DFT (PBE) gives a sheet of Hf2S3Se (+3% uniaxial strain in its plane, at right angles to a shortest lattice vector) a lattice constant a of 3.656 Å, a unit cell dimension b of 6.549 Å, a mean NN distance of 2.573 Å, a thickness d from the bottommost to the topmost atom of 3.020 Å, a minimum distance from S to its nearest neighbors of 2.544 Å and a distance from sulfur to the furthest atom in its first coordination sphere of 2.583 Å.
DFT (PBEsol) gives KLaTiO4 in P4/nmm a lattice constant a of 3.819 Å, a lattice parameter c of 13.42 Å, a mass per unit volume of 4.921 g/cm³ and a mean NN distance of 2.110 Å. In the lab, it shows a = 3.841, c = 13.47 Å (298 K, diffraction).
DFT (PBE) predicts that Ni$_{4}$Cd$_{2}$Si$_{7}$ in C2/m has a lattice constant a of 13.05 Å, a unit cell dimension b of 3.836 Å, a lattice parameter c of 8.203 Å and a conventional unit cell angle β of 110.9 degrees.
DFT (PBEsol) gives Zn$_{2}$HfSnO$_{6}$ in R3 a lattice constant a of 5.273 Å, a lattice parameter c of 14.18 Å, a mass per unit volume of 7.646 g/cm³, a mean NN distance of 2.000 Å, a minimum distance from Zn to its nearest neighbors of 1.981 Å and a distance from zinc to the furthest atom in its first coordination sphere of 1.997 Å.
r2SCAN meta-GGA predicts that ZrTaNb2N4 in P-6m2 (-3% uniaxial strain along [0001]) has a lattice constant a of 3.028 Å, a lattice parameter c of 10.85 Å, a mass per unit volume of 9.914 g/cm³, a mean NN distance of 2.194 Å, a minimum distance from Ta to its nearest neighbors of 2.200 Å and a distance from tantalum to the furthest atom in its first coordination sphere of 2.200 Å.
DFT (PBE) predicts that Cr$_{2}$Fe$_{6}$P$_{3}$ in Pmmn has a lattice constant a of 3.533 Å, a unit cell dimension b of 12.52 Å and a lattice parameter c of 5.584 Å.
DFT (PBEsol) gives Mg2LaTaN4 in I-4m2 a lattice constant a of 4.461 Å, a lattice parameter c of 10.18 Å, a mass per unit volume of 6.958 g/cm³ and a mean NN distance of 2.177 Å.
rev-vdW-DF2 predicts that GeSi$_{3}$C$_{3}$Sn in P3m1 (+2% equibiaxial strain in (0001)) has a lattice constant a of 3.282 Å, a lattice parameter c of 25.31 Å, a mass per unit volume of 4.382 g/cm³, a mean NN distance of 2.012 Å, a minimum distance from Sn to its nearest neighbors of 2.065 Å and a distance from tin to the furthest atom in its first coordination sphere of 2.280 Å.